DFT results

formula, space group, case, theory, remark, result, experiment
rhombohedral Mg3InGaO6, R3m, "phosphorus-on-oxygen substitution (PO) (site 3 of 6), 1 of 18 replaced", GGA-PBEsol, -, net spin magnetisation per cell 1 Bohr magnetons; maximum local spin moment 0.317 Bohr magnetons, -
Tl2SeS, Ima2, -, PET-OMat-S (machine-learned potential), -, volume 29.1 Å^3/atom, -
hexagonal ZnF2 (zinc difluoride), P6_222, -, SevenNet-l3i5+D3(BJ) (machine-learned potential), -, volume 23.1 Å^3/atom, "ZnF2 (P42/mnm): volume 11.56 Å³/atom (293 K, diffraction)"
tetragonal ZrHfN2, P4/mmm, -, GGA-PBEsol, -, formation energy from the elements -1.91 eV/atom, -
trigonal SiGe11, P3m1, "antimony-on-silicon substitution (SbSi), 1 of 4 replaced", rSCAN, -, theoretical energy of the lowest unoccupied state relative to the highest occupied state 0.000 eV, -
Cu3Ni, Pm-3m, "(111) surface, 8.2 Å film", WC, -, N(E) within ~0.2 eV of E_F 0.508 states/eV per atom, -
zinc-blende GaAs, F-43m, "(110) surface, 16.3 Å film", GGA-PBE, -, CBM depth below vacuum 4.19 eV, "electron affinity 4.07 eV (single crystal, (110) face, photoelectric threshold minus gap)"
rhombohedral Bi2Te3 (bismuth(III) telluride), R-3m, "2D form, 2-layer", vdW-DF-cx, -, hole effective mass m_h* harmonically averaged over directions 0.276 m_e, -
Ca3Hg2, P4/mbm, "(100) surface, 8.4 Å film", GGA-PBEsol, -, N(E) within ~0.2 eV of E_F 0.692 states/eV per atom, -
monoclinic Ge9SnSi2, Cm, -, HSE, doubtful: it includes the strain energy of another functional's geometry, ΔH_mix relative to Ge3Si (Cm) and Ge3Sn (Cm) 10.76 meV/atom, -
α-titanium(III) chloride, R-3, -, HSE, -, maximum local spin moment 0.886 Bohr magnetons, -
monoclinic TiSnSe2Te2, Pm, -, r2SCAN+D3(BJ), -, a 6.403 Å; cell parameter along the b axis 3.752 Å; unit-cell parameter c 6.880 Å, -
monoclinic Ge3SiO8, P2/m, "indium-on-silicon substitution (InSi), 1 of 4 replaced", r2SCANh, "doubtful: the moment doesn't fit the electron count, so bands are partly filled on this k-mesh", theoretical largest energy gap near the Fermi level 2.767 eV; theoretical energy of the lowest unoccupied state relative to the highest occupied state 0.000 eV; net spin magnetisation per cell 0.750 Bohr magnetons; maximum local spin moment 0.083 Bohr magnetons, -
GaAl2PAs2, I-4m2, -, HSE06@PBE, -, theoretical VBM–CBM gap 2.02 eV, -
orthorhombic MgAlB4, Immm, "cadmium-on-aluminum substitution (CdAl), 1 of 4 replaced", r²SCAN, -, a 3.065 Å; cell parameter along the b axis 5.291 Å; unit-cell parameter c 6.843 Å; mean dopant-site bond length (CN = 12) 2.531 Å; change in average atomic volume 4.478 %, -
(100) η2-AlCu surface, C2/m, 15.9 Å thick layer, r²SCAN, -, vacuum work function 4.02 eV, -